When Li13Sn5 (P-3m1) is measured, the volume is 18.20 Å³/atom (diffraction). At the SevenNet-0 (machine-learned potential) level, Li13Sn5 (P-3m1) shows a volume of 18 Å³ per atom.

At the SevenNet-0 (machine-learned potential) level, Ti2AuYO6 (Pmn2_1, orthorhombic) shows a volume of 12 Å³ per atom.

Experimentally, K2WCl6 (Fm-3m) has a formation enthalpy of -1380 kJ/mol (single crystal, 298 K). According to DFT (PBE), potassium hexachlorotungstate(IV) (Fm-3m, cubic) (remark: doubtful: it includes the strain energy of another functional's geometry) has a formation energy of -1.4 eV per atom.

According to SevenNet-l3i5 (machine-learned potential), Ni4FeNd (P-6m2, hexagonal) (at a pressure of 8 GPa) has a volume of 14 Å³ per atom.

According to DFT (PBEsol), ZnMgSSe (P3m1, trigonal) (at a pressure of 6 GPa) has a hole mass (harmonic mean over directions) of 0.400 m_e.

At the PET-OMAD-S (machine-learned potential) level, ZrCoBi (F-43m) (+0.75% uniaxial strain along [110]) shows a volume of 19 Å³ per atom.

When unstrained SiO2 (α-quartz (low quartz), P3121) is measured, the density is 2.65 g/cm³. When unstrained SiO2 (α-quartz, P3121) is measured, a = 4.9, c = 5.397 Å (single crystal). According to DFT (PBEsol), alpha-quartz silicon dioxide (-2.4% isotropic strain within the (0001) plane) has a lattice constant a of 4.840 Å, a lattice constant c of 5.478 Å, a density of 2.694 g/cm³, a mean distance to the nearest neighbour of 1.620 Å, a shortest distance from O to its first shell of neighbours of 1.620 Å and a longest distance from O to its first shell of neighbours of 1.625 Å.

According to DFT (PBE), NdNiGe (Pnma) has a lattice constant a of 7.243 Å, a lattice constant b of 4.353 Å and a lattice constant c of 7.314 Å.